{"compound": "Ga2SrSe2S2", "space_group": "Fddd, no. 70", "method": "r²SCAN+rVV10", "heat of formation [eV per atom]": -1.31}
{"compound": "BaZnO2", "space_group": "P3121", "method": "r2SCAN", "heat of formation [eV per atom]": -2.26}
{"compound": "Er2Ru3Si5", "space_group": "Ibam", "method": "r2SCAN", "heat of formation [eV per atom]": -0.89}
{"compound": "Cu3NaF7", "space_group": "C2/c, no. 15", "method": "r²SCAN+U", "heat of formation [eV per atom]": -2.09}
{"compound": "alpha-LiAlO2", "space_group": "R-3m", "method": "r2SCAN", "heat of formation [eV per atom]": -2.97, "lab value": "LiAlO2 (P41212): formation enthalpy -1188 kJ/mol (298.15 K, isoperibol solution calorimetry)"}
{"compound": "rock-salt protactinium nitride", "method": "r2SCAN", "heat of formation [eV per atom]": -1.79}
{"compound": "TlAs3O8", "space_group": "P-3, no. 147", "method": "HSEsol", "heat of formation [eV per atom]": -1.21}
{"compound": "Sc3YO6", "space_group": "P2_1/m, no. 11", "method": "r2SCAN", "heat of formation [eV per atom]": -3.82}
{"compound": "PdAgNaSe2", "space_group": "C2/m, no. 12", "method": "r²SCAN+rVV10", "heat of formation [eV per atom]": -0.54}
{"compound": "LaMg8Al4", "space_group": "I4/mmm", "method": "r2SCAN", "heat of formation [eV per atom]": -0.12}
{"compound": "pentamagnesium digallide", "space_group": "Ibam, no. 72", "method": "LDA", "heat of formation [eV per atom]": -0.14, "lab value": "formation enthalpy -48.53 kJ/mol (derived from measured fusion and liquid mixing enthalpies, fusion and mixing calorimetry)"}
{"compound": "Cs2SiSe4", "space_group": "C2/m, no. 12", "method": "r2SCAN", "heat of formation [eV per atom]": -1.04}